First-principles data

orthoferrite YFeO3; optB86b-vdW (remark: without LO-TO splitting); highest zone-center phonon: 566 cm⁻¹
B2 NiAl in Pm-3m; BLYP; bulk modulus: 144 GPa; vs expt.: bulk modulus = 166 GPa
hexagonal close-packed Tm; vdW-DF2; lattice constant a: 3.603 Å; lattice constant c: 5.604 Å; vs expt.: a = 3.538, c = 5.555 Å
wolframite-type MgMoO4 in P2/c; HSE06 hybrid DFT (remark: of the electrons alone, at long wavelengths); refractive index: 2.04; birefringence: 0.220; vs expt.: MgMoO4 (C2/m): refractive index = 1.82 (powder, at 589 nm, least principal value, grain immersion in white light)
jeppeite (K2Ti6O13); HSE06 hybrid DFT; calculated least direct gap: 4.63 eV; vs expt.: band gap = 3.5 eV (powder)
AuIn2 in Fm-3m; HSE06 hybrid DFT; isotropic shear modulus: 22.6 GPa; isotropic Young's modulus: 60.4 GPa; isotropic Poisson's ratio: 0.337; elastic constant C11: 87.4 GPa; elastic constant C12: 49.0 GPa; elastic constant C13: 49.0 GPa
K3SmAs2S8 in C2/c; GGA-PBEsol; volume: 27.4 Å³ per atom; vs expt.: volume = 27.49 Å³/atom (220 K, diffraction)
PbFeO(BO3) in Pnma; optB86b-vdW; bulk modulus: 77 GPa